Computed values

Si₄VW(100) surface (Cmmm), t_film = 11.2 Å by LDA → theoretical bandgap 0.0 eV
NbS₄W (Pmma), sheet, 2L by r2SCAN+D3(BJ) → theoretical bandgap 0.0 eV
AsMoP(010) surface (Cmc2₁), t_film = 5.8 Å by PBE → theoretical bandgap 0.0 eV
FeCoB2 (Amm2) by r2SCAN → theoretical bandgap 0.0 eV
HfZrTi2O8 (I-4) by PBE → theoretical bandgap 3.1 eV
NaS₂Yb(112̄0) surface (R3̄m), t_film = 3.9 Å by HSE06 (remark: 4f levels left out) → theoretical bandgap 4.0 eV [expt.: bulk NaS2Yb (R-3m): band gap 2.7 eV (optical absorption)]
BrIKRb(110) surface (P4/mmm), t_film = 14.1 Å by HSE03 → theoretical bandgap 4.8 eV
ZrSnO4 (I41/amd) by PBE0@PBE → theoretical bandgap 4.9 eV
SSeSi (P3m1) by PW91 → theoretical bandgap 0.6 eV
AcBrO (P4/nmm) by PBEsol → theoretical bandgap 3.9 eV
GeO₄Si(010) surface (Cmmm), t_film = 12.3 Å by HSE06@PBE → theoretical bandgap 4.2 eV
As₂Ga₅P₃(112̄0) surface (R3m), t_film = 7.9 Å by PBEsol+D3(BJ) → theoretical bandgap 1.1 eV [expt.: bulk GaAs0.4P0.6 (alloy, F-43m): band gap 2.1 eV (300 K)]
MoS₂Se₂W (Pm), sheet, 1 ML by HSE06@PBE → theoretical bandgap 2.1 eV [expt.: MoS2Se2W (alloy, P63/mmc): optical gap 1.74 eV (nanostructure, UV-Vis absorbance)]
ScIn2GaN4 (Cmmm) by revPBE → theoretical bandgap 0.5 eV
O₂Si, (010) film, roughly 9 Å in thickness, outermost O sites occupied by S by HSE06 → theoretical bandgap 2.2 eV
I₂Pd₅Sc (I4/mmm) by LDA → theoretical bandgap 0.0 eV